| Crystal | Symmetry | System | Method | Remark | ΔEf [eV atom⁻¹] | measured |
|---|---|---|---|---|---|---|
| PbBe2Ge2 | P4/nmm | - | r2SCAN+D3(BJ) | doubtful: it includes the strain energy of another functional's geometry | 0.3 | - |
| Al3PAs2 | Cm | - | PET-OMat-S (machine-learned potential) | - | -0.5 | - |
| PbTiSb2 | R3m | - | PBEsol | doubtful: it includes the strain energy of another functional's geometry | 0.2 | - |
| WCrO6 | P4/mbm | - | PBEsol | - | -1.7 | - |
| NdCoAl4 | Pmma | - | MACE-MPA-0 (machine-learned potential) | - | -0.5 | - |
| Sn3Si5 | Cm | - | rev-vdW-DF2 | doubtful: it includes the strain energy of another functional's geometry | 0.2 | - |
| SmFe6Ga6 | Immm | - | PBE | - | -0.3 | - |
| HfMn2 | P6_3/mmc | - | LDA | - | -0.3 | formation enthalpy = -60.9 kJ/mol (powder, high-temperature direct synthesis calorimetry) |
| AuBiNF | P3m1 | - | PBE+D3(BJ) | - | 0.1 | - |
| Co2AgPd2Si5 | P4mm | - | LDA | doubtful: it includes the strain energy of another functional's geometry | -0.3 | - |
| TiHfS4 | P3m1 | - | PBE+D3(BJ) | - | -1.5 | - |
| InGaAs2 | P3m1 | - | LDA | - | -0.2 | - |
| Sc3SbTe6 | R3m | - | vdW-DF-cx | - | -1.0 | - |
| YMg2 | P6/mmm | - | PET-MAD-S 1.6 (machine-learned potential) | - | -0.1 | YMg2 (P63/mmc): formation enthalpy = -42.61 kJ/mol (calorimetry) |
| Pb2BiAsS6 | C2/m | - | PBE | - | -0.1 | - |
| InAl2GaAs3Sb | P1 | P1 order with 58% unlike pairs | r2SCAN+D3(BJ) | doubtful: it includes the strain energy of another functional's geometry | -0.4 | - |
| In3AlP2As2 | R3m | - | PET-OMat-S (machine-learned potential) | - | -0.3 | - |
| AlB3P4 | C2/m | - | LAK | doubtful: it includes the strain energy of another functional's geometry | 0.0 | - |
| CoNiSi2Bi2 | R3m | - | PBEsol | doubtful: it includes the strain energy of another functional's geometry | 0.1 | - |
| TiNb2CN2 | I4mm | - | r²SCAN | doubtful: it includes the strain energy of another functional's geometry | -1.3 | - |
| GeS2 | P4_2/nmc | - | LDA | - | -0.4 | GeS2 (P21/c): formation enthalpy = -125 kJ/mol (at 298 K, by fluorine bomb calorimetry) |
| Ag2ZnO4 | I4_1/amd | - | PBEsol | - | -0.4 | - |
| BaFe2V2O9 | Cmc21 | - | PBE+U | - | -2.2 | - |
| W3Si | P42/nbc | - | r²SCAN | - | 0.0 | - |
| In4Se3S | P3m1 | - | LDA | - | -0.5 | - |
| CdHg7S6Te2 | P3m1 | - | PET-OMat-S (machine-learned potential) | - | -0.2 | - |
| Ta6Cr7 | R-3m | - | TPSS | doubtful: it includes the strain energy of another functional's geometry | -0.1 | - |
| GeSi2C3 | P6_3mc | - | PBEsol | - | 0.0 | - |
| BaHfNi4Al6 | P6/mmm | - | SevenNet-0 (machine-learned potential) | - | -0.4 | - |
| CaPbZr2O6 | Pmm2 | - | BLYP | doubtful: it includes the strain energy of another functional's geometry | -2.9 | - |
| D023 HfAl3 | - | - | MACE-MPA-0 (machine-learned potential) | - | -0.4 | formation enthalpy = -148 kJ/mol (powder, 300 K, high-temperature direct drop calorimetry) |
| WCr7N8 | P3m1 | - | PBE | doubtful: it includes the strain energy of another functional's geometry | -0.5 | - |